DFT results

We ran DFT (r2SCAN) on Ge substituting for Li (site 2 of 2) in hexagonal LiO (P63/mmc) (1 in 16) and found that its computed widest gap near the Fermi level is 1.995 eV and its computed gap between filled and empty levels is 0.250 eV. Experiment gives undoped LiO (P63/mmc) an optical gap of 3.0 eV (powder, 295 K, UV/Vis diffuse reflectance). We ran hybrid DFT (HSE06) on a neutral Cd-site vacancy (next to 4 Te) in Hg$_{3}$Cd$_{3}$S$_{2}$Te$_{4}$ (Pm, #6) (supercell of 24 atoms) and found that its computed widest gap near the Fermi level is 0.411 eV and its computed gap between filled and empty levels is 0.000 eV. We ran DFT (r2SCAN) on a Cu-on-Si substitution in γ-nickel(II) orthosilicate (1 of 4 replaced) (remark: doubtful) and found that its computed widest gap near the Fermi level is 1.324 eV and its computed gap between filled and empty levels is 0.000 eV. We ran DFT (PBEsol) on a neutral Al-site vacancy in AlIn$_{2}$ScN$_{4}$ (P3m1, #156) (supercell of 32 atoms) (remark: doubtful: the moment doesn't fit the electron count, so bands are partly filled on this k-mesh) and found that its computed widest gap near the Fermi level is 0.325 eV and its computed gap between filled and empty levels is 0.000 eV.